Calculated properties

Measurements on Pb3O2(SeO3) (Cmc21) find a volume of 17.99 Å³/atom (296 K, diffraction). PBE predicts that plumboselite (Pb3O2(SeO3)) has a V/N of 20.0 Å3/atom.
r²SCAN+rVV10 predicts that thallium(I) orthovanadate (Tl3VO4) [Imm2, #44] has a D_calc of 8.01 g/cc, an E_compound − E_competing phases of -32 meV per atom and a cohesive energy per atom of 4.61 eV/atom.
r²SCAN gives Li11MoTc9O40 [Amm2, #38] an E_f of -1.83 eV/atom.
PBE predicts that KVS2 [I-42d, #122] has a D_calc of 2.38 g/cc, a cohesive energy per atom of 4.09 eV/atom and a DOS at the Fermi level of 0.40 per eV per atom.
the learned potential PET-MAD, at its own relaxed structure and not DFT's predicts that CsCaRu4Sb4 [P4/mmm, #123] has a MLIP-relaxed volume of 25.10 Å3/atom, a MLFF-predicted E_form after MLFF relaxation of -0.336 eV/atom and a ΔE_MLIP vs. competing phases (all phases MLIP-relaxed) of 100 meV per atom.
r²SCAN predicts that LiBeP [P4/nmm, #129] has a magnetic moment per atom of 0.00 μ_B/atom.
r²SCAN gives thorium nitride chloride (ThNCl) [P4/nmm, #129] an E_f of -2.44 eV/atom.
r²SCAN gives CeY2O5 [Cm] an E_f of -3.74 eV/atom.
r²SCAN+rVV10 gives NiMn2TiO6 [R3, #146] a magnetic moment per atom of 0.00 μ_B/atom.
GW (G0W0 from HSE06) predicts that Sc2CF2 [R-3m, #166] (start: HSE06) has a calculated band gap of 2.37 eV.
diffusion Monte Carlo on cohesion (with LDA's fixed nodes, against r²SCAN) gives gamma-P3N5 [Imm2] a DMC correction to the cohesive energy of -0.03 eV/atom.
HSE06 predicts that K2NaRhF6 [Cc, #9] has a calculated band gap of 4.63 eV.